Simulation summary

Calculations on A15 Mo3Pt with r2SCAN yield an atomic volume of 15.5 Å3/atom. In the lab, Mo3Pt (Pm-3n) shows a volume of 15.50 Å³/atom (diffraction).